- Pt2Cu3Ag2 (R3m): PET-OMAD-S (machine-learned potential) Hill shear modulus 58.07 GPa, E_VRH 156.2 GPa, stiffness matrix element C11 280.4 GPa, stiffness matrix element C12 129.0 GPa, stiffness matrix element C13 109.5 GPa, stiffness matrix element C33 254.6 GPa
- VSnIrS6 (Cm): r2SCAN+D3(BJ) (remark: doubtful: the gap is so narrow that the bands may be inverted) electron band mass 1.02 m_e
- UNiSn5 (P4/mmm): HSEsol N(E) within ~0.2 eV of EF 0.452 states/eV per atom, electron spin polarization in an energy window around EF 11.01 %, largest on-site spin moment 2.499 μ_B
- Ca2MoO4 (I4/mmm): PBEsol+DMFT highest long-lived on-site d-electron moment in the paramagnetic (PM) phase 0.708 μ_B, max. d-shell μ_inst 1.799 μ_B, quasiparticle mass renormalisation 1.791
- SnSiGe2 (Amm2): r2SCAN+rVV10 cell volume per atom 24.7 Å^3/atom
- Sc3S4 (Cmmm): N12-SX calculated bandgap energy 0.00 eV
- Bi3GaS3Te3 (Pm), +1.2% biaxial strain in the (001) plane: DFT-HSE06 calculated bandgap energy 1.08 eV
- In2CuVS4 (Amm2): DFT-PBEsol calculated bandgap energy 0.00 eV
- Na2ZnSnSe4 (I-42m), I-42m order with 33% unlike pairs: MACE-MPA-0 (machine-learned potential) cell volume per atom 25.0 Å^3/atom
- CH6N3O4Re (P-1): r2SCAN-L median photon energy hν for optical transitions 7.742 eV
- Sr5BiPO2 (Cm): DFT-r2SCAN (remark: doubtful: two programs disagree under PBEsol) ⟨dNN⟩ 2.615 Å, Sr-site bond distance averaged over the first neighbor shell 2.593 Å
- NbRu2CoAl2 (Pmma): DFT-HSE06 N(E) within ~0.4 eV of EF 0.233 states/eV per atom, electron spin polarization in an energy window around EF 8.67 %, largest on-site spin moment 0.991 μ_B
- Zr6C (P-31m): DFT-r2SCAN N(E) within ~0.2 eV of EF 0.771 states/eV per atom
- FePt2Ga (I4/mmm), +2% uniaxial strain along [001]: DFT (LDA) N(E) within ~0.2 eV of EF 0.980 states/eV per atom, average electron speed at the Fermi level 2.643 10⁵ m/s, electron spin polarization in an energy window around EF -70.63 %, largest on-site spin moment 2.784 μ_B
- SnZrO3 (P4mm), +1% uniaxial strain along [110], other dimensions held: DFT-r2SCAN hole effective mass (harmonic mean over directions) 0.557 m_e
- Mg2Cr2O7 (C2/m), spins up-up-down: DFT (LDA) magnetic moment per atom 0.06 Bohr magnetons per atom
- BaLaS2F (P4/nmm): DFT-r2SCAN cell volume per atom 26.1 Å^3/atom
- ZrNiGe (Pnma), +3% uniaxial strain along [100], other dimensions held: DFT-PBEsol N(E) within ~0.4 eV of EF 0.482 states/eV per atom, ΔE vs. the undeformed cell 10.65 meV/atom, longitudinal stress in uniaxial tension (+) or compression (−) 7.358 GPa
- FeMnPt4Ni4 (P4mm): DFT-r2SCAN (remark: not the ground state) N(E) within ~0.2 eV of EF 0.770 states/eV per atom, electron spin polarization in an energy window around EF -55.83 %, largest on-site spin moment 4.068 μ_B
- HfNi2Al5 (I4/mmm): AM05 N(E) within ~0.2 eV of EF 0.302 states/eV per atom
- CaTiBr5 (C2/c): DFT-PBEsol magnetic moment per atom 0.14 Bohr magnetons per atom
- VCrIr10 (Imm2): PET-OMat-S (machine-learned potential) cell volume per atom 14.2 Å^3/atom
- MnHfF6 (Fm-3m), spins parallel: DFT (LDA) calculated bandgap energy 2.09 eV
- coloradoite (HgTe), -1% biaxial strain in the (110) plane: LAK cell volume per atom 37.5 Å^3/atom [lab value: unstrained HgTe (F-43m): volume 33.85 Å³/atom (diffraction)]